According to PBE+U, V₂MnO₅ (P1̄) has a volume per atom of 11 Å³/atom.

According to r2SCAN+rVV10, Be₂₄B₄C₁₁ (Imm2) has a density ρ of 2.48 g/cc, a ΔE vs. competing phases of 42 meV atom⁻¹ and a cohesion energy of 5.44 eV per atom.

According to HSEsol, TaRbSe₃ (Cmc2₁) has a theoretical min. direct gap of 0.34 eV and a density ρ of 5.88 g/cc.

According to r2SCAN, HAsO₃ (P1) has a magnetic moment per atom of 0.0 μ_B/atom.

At the r2SCAN+rVV10 level, HfCu₃LiTe₄ (P4̄3m) shows a ΔE_f of -0.5 eV per atom.

At the r2SCAN+rVV10 level, CoVO₄H₂ (P2₁) shows a theoretical min. direct gap of 0.48 eV.

According to r2SCAN, TlC₄N₃ (P1̄) has a ΔE_f of 0.4 eV per atom.

According to PBEsol+DMFT at 600 K with a fixed double counting, paramagnetic, AlMn₄V₂Si (P4/mmm) (double counting: fixed, kelvin: 600) has a band gap of the paramagnetic state from DMFT of 0.0 eV, a mass renormalisation factor within DMFT of 2.2, a γ per formula unit (DMFT) of 49.9 mJ/(mol K²), a largest long-lived local moment along one axis in paramagnetic DMFT of 1.1 μB and a largest equal-time local moment ⟨m_z²⟩^(1/2) from dynamical mean-field theory (DMFT) of 2.28 μB.

At the r2SCAN level, ordered LiZr₀.₅Ti₀.₅O₂ (I4̄m2) shows a density ρ of 4.67 g/cc, a ΔE vs. competing phases of 48 meV atom⁻¹, a cohesion energy of 5.98 eV per atom and an electronic DOS g(E_F) of 0.16 per eV per atom.

According to r2SCAN, tetragonal IrK₂Br₆ has a max. atomic moment of 0.51 μB, a magnetization of 0.00 T and an energy gain of the FM state over the most stable alternative spin configuration of -20 meV per magnetic atom.

According to r2SCAN, Cu₃GeO₅ (P2/m) has a density ρ of 6.16 g/cc, a ΔE vs. competing phases of 43 meV atom⁻¹ and a cohesion energy of 4.38 eV per atom.

At the PBE level, Ir₃LaB₂ (P6/mmm) shows a magnetic moment per atom of 0.0 μ_B/atom.

At the r2SCAN+rVV10 level, GaCdRh₄Ba₂ (P3̄m1) shows a density ρ of 7.40 g/cc, a ΔE vs. competing phases of 90 meV atom⁻¹, a cohesion energy of 4.32 eV per atom and an electronic DOS g(E_F) of 0.57 per eV per atom.

As measured, Fe4Cu3LaO12 (Im-3) has an ordered moment of 4.03 μB (for Fe, 50 K, neutron powder diffraction). According to PBE, Fe₄Cu₃LaO₁₂ (Im3̄) has a max. atomic moment of 2.49 μB, a magnetization of 0.65 T, an absolute value of the spin polarization at E_F of 32 % and an energy gain of the FM state over the most stable alternative spin configuration of 90 meV per magnetic atom.

According to PBE, Be₂Lu₂Ba₂O₇ (R3̄m) has a magnetic moment per atom of 0.0 μ_B/atom.